Calculated properties

At the r2SCAN+rVV10 level, double perovskite Cs2LiGdCl6 shows a volume of 28.4 A^3/atom.

According to r2SCAN+rVV10, MgIn2S4 (magnesium indium sulfide) (space group No. 74) has a volume of 22.0 A^3/atom. Measurements on MgIn2S4 (Fd-3m) find a volume of 21.80 Å³/atom (diffraction).